Simulation summary

Within PET-OMat-S (machine-learned potential), In$_5$N$_2$As$_3$ in Imm2 is found to have a volume of 23.2 Å³/atom.
Within SevenNet-l3i5 (machine-learned potential), rock-salt NbC in Fm-3m is found to have a volume of 11.4 Å³/atom. When it is measured, the volume is 11.16 Å³/atom (diffraction).
Within DFT-HSE06, TaFeNi$_2$ in P4/mmm (remark: doubtful: the cell isn't fully relaxed) is found to have a volume of 12.4 Å³/atom.
Within DFT (LDA), NbMoS$_4$ in P$\bar{3}$m1 is found to have a volume of 17.4 Å³/atom.
V$_2$NbGa$_2$ in P4/mbm (under uniaxial strain of -2.4% in the [110] direction) was studied in DFT-HSE06, where its volume equals 14.6 Å³/atom.
Within DFT-r2SCAN, L21 VNi$_2$Al is found to have a volume of 11.9 Å³/atom.
Within r2SCAN+SOC, Pd$_7$Pb in Fm$\bar{3}$m is found to have a volume of 15.8 Å³/atom.
Within BLYP, WAu$_3$ in Pmmn (under uniaxial strain of -0.75% in the [010] direction) is found to have a volume of 18.2 Å³/atom.
half-Heusler TiNiGe in F$\bar{4}$3m (under uniaxial strain of +1.6% in the [111] direction) was studied in DFT-r2SCAN, where its volume equals 14.9 Å³/atom.
CO2 in P42/mnm (at 1.5 GPa) was studied in HSE06+D3, where its volume equals 13.2 Å³/atom. Measurements on CO2 (Pa-3) at ambient pressure find a volume of 14.82 Å³/atom (150 K, diffraction).
Within HSE12s, TiVCSi in P$\bar{3}$m1 is found to have a volume of 11.7 Å³/atom.
Within SevenNet-l3i5 (machine-learned potential), TaZnAl$_2$ in P4/mmm is found to have a volume of 15.6 Å³/atom.
LiHSe in Pmc21 was studied in PET-OMAD-S+D3(BJ) (machine-learned potential), where its volume equals 16.2 Å³/atom.
Within PET-MAD-S 1.6 (machine-learned potential), CdHf$_2$Mo in P4/mmm is found to have a volume of 19.9 Å³/atom.
Zn4O3S in I-42m (-1.6% uniaxial strain along [110]) was studied in DFT-HSE06, where its volume equals 13.6 Å³/atom.
Ru$_4$NiAl$_5$ in C2/m (under uniaxial strain of -3% in the [010] direction) was studied in DFT-HSE06, where its volume equals 12.7 Å³/atom.
Within DFT-r2SCAN, ZrNbSi$_2$Bi$_2$ in P4mm (under uniaxial strain of -2.4% in the [001] direction) is found to have a volume of 20.3 Å³/atom.
Sn$_2$Ge$_2$SSe$_3$ in I4/mmm (under 4 GPa pressure) was studied in DFT-PBEsol, where its volume equals 22.1 Å³/atom.
Within DFT-r2SCAN, Co$_3$Fe$_3$Cu$_2$ in Cmmm is found to have a volume of 11.4 Å³/atom.
Within DFT-PBEsol, Fe2Si in P-3m1 (+0.8% uniaxial strain along [0001]) is found to have a volume of 10.5 Å³/atom.
Within SevenNet-l3i5 (machine-learned potential), β-Cr$_2$N in P$\bar{3}$1m is found to have a volume of 9.8 Å³/atom. Measurements on it find a volume of 9.97 Å³/atom (diffraction).
Within DFT-r2SCAN, SrCaIrRh$_3$ in R3m (under biaxial strain of +1% in the (11$\bar{2}$0) plane) is found to have a volume of 18.6 Å³/atom.
Within DFT-PBEsol, HfSn2PtS8 in C2/m is found to have a volume of 22.1 Å³/atom.
Ba$_2$AsVN$_4$ in P4mm was studied in DFT-PBEsol, where its volume equals 15.5 Å³/atom.
Within SevenNet-0 (machine-learned potential), CuCrTe$_2$ in R$\bar{3}$m (under 4 GPa pressure) is found to have a volume of 24.0 Å³/atom.
Within rVV10, SbS in C2/m is found to have a volume of 27.6 Å³/atom.
Within DFT-HSE06, PtAg3 in P63/mmc (started as Cmcm) is found to have a volume of 18.6 Å³/atom.
ZnCdTaN3 in Cm was studied in SevenNet-0+D3(BJ) (machine-learned potential), where its volume equals 14.1 Å³/atom.
Within rev-vdW-DF2, SeO3 in Cmcm is found to have a volume of 19.4 Å³/atom. Measurements on SeO3 (P-421c) find a volume of 15.32 Å³/atom (diffraction).
LaSc$_2$O$_4$ in Cmcm was studied in DFT-r2SCAN, where its volume equals 12.7 Å³/atom.
AgVF$_6$ in R$\bar{3}$ was studied in DFT-r2SCAN, where its volume equals 13.7 Å³/atom.
Within MACE-MPA-0 (machine-learned potential), Co3Ir in P3m1 is found to have a volume of 12.1 Å³/atom.